DFT results

Calculations on Sn2Ge3SiN8 in Imm2 with rVV10 yield a calculated largest E_g near the Fermi energy of 1.003 eV and a calculated occupied-unoccupied gap of 1.003 eV. Calculations on a substitutional chromium impurity at the silicon site (Cr_Si) in wurtzite-stannite MgCu2SiS4 (1/4 substitution) with r²SCAN0 (remark: doubtful) yield a calculated largest E_g near the Fermi energy of 1.951 eV. Experiment gives undoped MgCu2SiS4 (orthorhombic, Pmn21) a band gap of 3.2 eV. With HSE06+D3(BJ), we obtain for Sn substituting for Si in SiSSe in Cmmm (1 in 8) a calculated largest E_g near the Fermi energy of 2.797 eV and a calculated occupied-unoccupied gap of 2.797 eV. With HISS, we obtain for Cs3MnI5 in I4/mcm a calculated largest E_g near the Fermi energy of 4.759 eV, a calculated occupied-unoccupied gap of 4.759 eV and a maximum atom-resolved spin moment of 4.659 μB. With hybrid DFT (HSE06), we obtain for a substitutional bismuth impurity at the copper site (Bi_Cu) in stannite copper cadmium tin sulfide in I-42m (1/8 substitution) a calculated largest E_g near the Fermi energy of 0.828 eV and a calculated occupied-unoccupied gap of 0.828 eV. Measurements on undoped Cu2CdSnS4 (tetragonal, I-42m) find a band gap of 1.38 eV. Calculations on a substitutional indium impurity at the zinc site (In_Zn) in Cu2ZnSiSe2Te2 in C2 (16.7% In substitution) with hybrid DFT (HSE06) yield a calculated largest E_g near the Fermi energy of 0.972 eV and a calculated occupied-unoccupied gap of 0.000 eV. Calculations on a substitutional gallium impurity at the lead site (Ga_Pb) in RbPb2Br5 in Fmmm (1/8 substitution) with hybrid DFT (HSE06) yield a calculated largest E_g near the Fermi energy of 1.533 eV, a calculated occupied-unoccupied gap of 1.482 eV, a total magnetic moment per cell of 1 μB and a maximum atom-resolved spin moment of 0.378 μB. Measurements on undoped RbPb2Br5 (tetragonal (NH4)Pb2Br5 type, I4/mcm) find an optical gap of 3.36 eV (powder, 300 K, diffuse reflectance UV-Vis). With hybrid DFT (HSE06), we obtain for a neutral vacancy on the tellurium sublattice (V_Te) (next to 3 Be and 1 Zn) in MgBeZnTe3 in P3m1 (simulation box of 24 atoms) a calculated largest E_g near the Fermi energy of 1.849 eV and a calculated occupied-unoccupied gap of 1.849 eV. Calculations on a substitutional gold impurity at the niobium site (Au_Nb) in cation-ordered rock-salt lithium orthoniobate (1/4 substitution) with DFT-PBEsol yield a calculated largest E_g near the Fermi energy of 2.130 eV and a calculated occupied-unoccupied gap of 2.130 eV. Calculations on VB2F8 in C2/m with HSE06+D3(BJ) yield a calculated largest E_g near the Fermi energy of 5.124 eV, a calculated occupied-unoccupied gap of 5.124 eV and a maximum atom-resolved spin moment of 2.466 μB. Calculations on a neutral vacancy on the sulfur sublattice (V_S) in YSO in Cmce (simulation box of 36 atoms) with hybrid DFT (HSE06) yield a calculated largest E_g near the Fermi energy of 2.787 eV and a calculated occupied-unoccupied gap of 2.787 eV. Calculations on a neutral vacancy on the indium sublattice (V_In) in In2STe2 in Fdd2 (simulation box of 30 atoms) with r²SCAN+D3(BJ) yield a calculated largest E_g near the Fermi energy of 0.808 eV and a calculated occupied-unoccupied gap of 0.808 eV.